First-principles data

With HSEsol, we obtain for Ga3NPAs(010) (Imm2) (5.5 Å thin film) a calculated band gap of 0.6 eV.

With r2SCAN meta-GGA, we obtain for InCu4Sb (F-43m) a lattice constant a of 7.168 Å.

Calculations on a neutral missing platinum atom (site 1 of 5) in Pt14HfMg (P4/mmm) (32 atoms per supercell) with HSE06 hybrid DFT yield a density of states within about 0.4 eV of the Fermi level of 0.777 states/eV per atom.

Calculations on the (0001) surface of SnNi2Se3 (P-3m1) (10.1 Å film) with r²SCAN-L (remark: doubtful: it includes the strain energy of another functional's geometry) yield a surface energy of 0.2 J/m².

With GGA-PBEsol, we obtain for AgCuNiSn (R-3m) a density of states within about 0.2 eV of the Fermi level of 0.421 states/eV per atom, a shear modulus (Hill average) of 27.84 GPa, a Young's modulus (Hill average) of 78.31 GPa, an elastic constant C11 of 210.3 GPa, an elastic constant C12 of 115.2 GPa and an elastic constant C13 of 93.00 GPa.

Calculations on silver on the manganese site in SnMnLi2Se4 (I-4) (1 out of 4) with GGA-PBEsol (remark: doubtful: the moment doesn't fit the electron count, so bands are partly filled on this k-mesh) yield a net spin moment of the cell of 4.375 μB and a largest spin moment on one atom of 4.041 μB.

With MS-PBEl, we obtain for Al4NiIrRu4 (P4mm) a calculated band gap of 0.0 eV.

In experiments on HfTiO4 (orthorhombic alpha-PbO2 type, disordered, Pbcn), the formation enthalpy is -2034 kJ/mol (powder, 298 K, oxide-melt solution calorimetry with tabulated oxide enthalpies). With HSE06 hybrid DFT, we obtain for ordered Hf0.5Ti0.5O2 (I4_1md) a formation energy of -3.4 eV per atom.

With r²SCAN+rVV10, we obtain for TiFeCoSn (F-43m) (remark: doubtful) a density of states within about 0.2 eV of the Fermi level of 0.875 states/eV per atom, a mean Fermi velocity of 2.146 10⁵ m/s, a spin polarisation near the Fermi level of -36.45 % and a largest spin moment on one atom of 1.685 μB.

Calculations on a neutral missing silver atom (next to 6 Ag, 1 Al and 7 Mg) in AlAg4Mg3 (R-3m) (32-atom supercell, referenced to the pure elements) with r²SCAN+D3(BJ) (remark: doubtful: it includes the strain energy of another functional's geometry) yield a formation energy of 0.9 eV.

Calculations on KFr2I3 (P-3m1) with r2SCAN meta-GGA yield a shear modulus (Hill average) of 4.59 GPa, a Young's modulus (Hill average) of 11.96 GPa, an elastic constant C11 of 15.27 GPa, an elastic constant C12 of 5.65 GPa, an elastic constant C13 of 8.84 GPa and an elastic constant C33 of 14.50 GPa.

With PET-OMat-S+D3(BJ) (machine-learned potential), we obtain for GaAl4N3As2 (P1) a bulk modulus of 123 GPa.

With r2SCAN meta-GGA, we obtain for the (010) surface of Ga3Al2P4Sb (Imm2) (4.0 Å film) a surface energy of 0.7 J/m².

Calculations on a neutral missing zinc atom (13-fold site) in Zn3La2Ba (P4/mmm) (24 atoms per supercell) with r²SCAN+SOC yield a density of states within about 0.4 eV of the Fermi level of 0.894 states/eV per atom.

With rVV10, we obtain for a sheet of TlNbOBr4 (C2) (2 layers) a mean electron effective mass of 0.59 electron masses.

With CHGNet 0.3.0 (machine-learned potential), we obtain for Bi2Se2Te(100) (Immm) (6.4 Å thin film) a surface energy of 0.2 J/m².